First-principles data

Compound & Space group & Case & Method & V/N [Å³/atom] & measured \\
\hline
Cr3Si-type Ta$_{3}$Si & - & - & MACE-MPA-0 (machine-learned potential) & 16 & - \\
Mg2SSe & P-4m2 & +1% biaxial strain in the (001) plane & PBE & 26 & - \\
ScTaO4 & Cmc21 & at 15 GPa & MACE-MPA-0 (machine-learned potential) & 12 & - \\
Mg$_{3}$ZnSn$_{2}$O$_{8}$ & R-3m & - & PBEsol+D3(BJ) & 11 & - \\
cuprite Cu$_{2}$O & - & - & RPBE & 14 & volume = 12.97 Å³/atom (diffraction) \\
In$_{2}$Al$_{3}$NSb$_{4}$ & R3m & - & PET-MAD-S 1.6 (machine-learned potential) & 27 & - \\
ZnLiAl & P4mm & - & PBEsol & 17 & - \\
rock salt TiN & - & at 12 GPa & PBEsol & 9 & TiN (Fm-3m) at ambient pressure: volume = 9.49 Å³/atom (diffraction) \\
InScZnO$_{4}$ & R3m & +0.8% biaxial strain in the (11-20) plane & PET-OMat-S (machine-learned potential) & 13 & - \\
Hg$_{5}$Se$_{4}$Te & I-4m2 & - & MACE-MPA-0 (machine-learned potential) & 32 & - \\
CuAu-ordered InGaSb$_{2}$ & - & - & LDA & 30 & - \\
tetragonal Sr3TiMoO7 (strontium titanium molybdenum oxide) & I4mm & ε_[100] = +1.6%, uniaxial & PBEsol & 13 & - \\
IrCu & Cmmm & - & SevenNet-l3i5 (machine-learned potential) & 14 & - \\
Zn2GaAl3O8 & Cm & - & MACE-MPA-0+D3(BJ) (machine-learned potential) & 10 & - \\
TiSiO$_{4}$ & Cmmm & +1.5% uniaxial strain along [001] & rigid-ion Morse (force field) & 9 & - \\
WMoS$_{2}$Se$_{2}$ & P-6m2 & +2.4% biaxial strain in the (0001) plane & PBE+D3(BJ) & 19 & - \\